Simulation summary

At the PBE+D3 level, CdI2-type vanadous chloride shows a theoretical energy band gap of 1.50 eV. According to revPBE, InSb2S4Cl [C2/m] (remark: it relaxed far from the starting structure) has a theoretical energy band gap of 1.64 eV. When it is measured, the band gap is 1.8 eV (UV-vis diffuse reflectance). At the SCAN level, PbAlO(BO3) [Pnma] shows a theoretical energy band gap of 3.12 eV. According to r2SCAN+D3, brunogeierite (iron(II) orthogermanate) (remark: D3 may have made this false) has a theoretical energy band gap of 0.00 eV. Experiment gives it an optical gap of 2.3 eV (spinel, single crystal, approximate, optical absorption edge). At the QSGW level, inverse spinel magnesium thioindate [Imma] (r2SCAN-optimized structure) shows a theoretical energy band gap of 2.67 eV. According to B3LYP, KOH [P21/c] has a theoretical energy band gap of 5.63 eV. According to HSE, rock-salt lanthanum monoantimonide (r2SCAN+rVV10 optimized structure) has a theoretical energy band gap of 0.00 eV. In experiments on it, the band gap is 0 eV (NaCl type, a metal, no gap). At the PBE+D3 level, Ba2B6O9(OH)4 [P21] shows a theoretical energy band gap of 5.50 eV. At the HSE06, corrected for spin-orbit coupling level, tetragonal bismuth(III) oxyiodide [P4/nmm] shows a theoretical energy band gap of 1.91 eV. In the lab, it shows a band gap of 1.9 eV (tetragonal, powder, UV-vis diffuse reflectance). According to HSE, orthorhombic lithium indium disulfide has a theoretical energy band gap of 3.35 eV. Experiment gives it a band gap of 3.57 eV (298 K). At the vdW-DF2 level, ThO2 [Fm-3m] shows a theoretical energy band gap of 4.34 eV. Experimentally, it has a band gap of 5.75 eV. According to r2SCAN0, CsCeCdSe3 [Cmcm] has a theoretical energy band gap of 4.06 eV. When it is measured, the band gap is 2.4 eV (orthorhombic). According to PBE0, cubic double perovskite Ba2YbTaO6 has a theoretical energy band gap of 5.71 eV. According to HSE06+D3, orthophosphoric acid [P21/c] has a theoretical energy band gap of 8.00 eV. At the HSEsol level, zircon-type ytterbium vanadate shows a theoretical energy band gap of 4.57 eV. Measurements on it find a band gap of 3.79 eV (optical absorption). At the PBEsol-1/2 level, Ba5In4Te4S7 [Imm2] (r2SCAN+rVV10 optimized structure) shows a theoretical energy band gap of 2.19 eV. When it is measured, the band gap is 2.13 eV (optical absorption edge). At the HSE06+D3 level, forsterite (dimagnesium silicate) [Pnma] shows a theoretical energy band gap of 6.91 eV. Experimentally, it has a band gap of 7.8 eV (forsterite). At the r2SCAN+D4 level, Be2(BO3)(OH) [Pbca] shows a theoretical energy band gap of 6.62 eV. According to HSE, caesium silver antimony chloride double perovskite [Fm-3m] has a theoretical energy band gap of 2.30 eV. At the r2SCANh level, β-triniobium octabromide shows a theoretical energy band gap of 1.22 eV. As measured, Nb3Br8 (R-3m) has an optical gap of 0.37 eV (layer-dimerized low-temperature phase, single crystal, FTIR transmission spectroscopy). At the r2SCAN0 level, CsInCl3 [I4/m] (r2SCAN+rVV10 optimized structure) shows a theoretical energy band gap of 3.42 eV. When it is measured, the optical gap is 3.0 eV (charge-ordered distorted double perovskite, 300 K, optical absorbance). According to an optimally tuned hybrid with spin-orbit coupling, Na2ZnGe2Se6 [I4/mcm] (on the r2SCAN+rVV10 structure) has a theoretical energy band gap of 2.86 eV. Measurements on Na2ZnGe2Se6 (tetragonal) find a band gap of 2.36 eV. At the r2SCAN0 level, La3CuO2S3 [Pnma] shows a theoretical energy band gap of 2.76 eV. According to HSEsol, monoclinic sodium aluminum hexafluoride has a theoretical energy band gap of 9.29 eV.